Ce2O3 [P-3m1]
functional: rev-vdW-DF2
formation energy: -3.45 eV/atom
experimental value: formation enthalpy -1822.6 kJ/mol (298 K)

KAg2PS4 [I-42m]
functional: HSE
lattice constant a: 6.618 Å
lattice constant c: 8.474 Å
experimental value: a = 6.598, c = 8.155 Å (single crystal, 293 K, single-crystal X-ray diffraction)

BaMnF4 [Cmc21]
functional: PBEsol, Reuss's bound at 300 K, on the crystal relaxed again in that
bulk modulus: 52 GPa

trirutile-type nickel tantalate, at the r2SCAN+U geometry
functional: r²SCAN0
computed least direct gap: 5.58 eV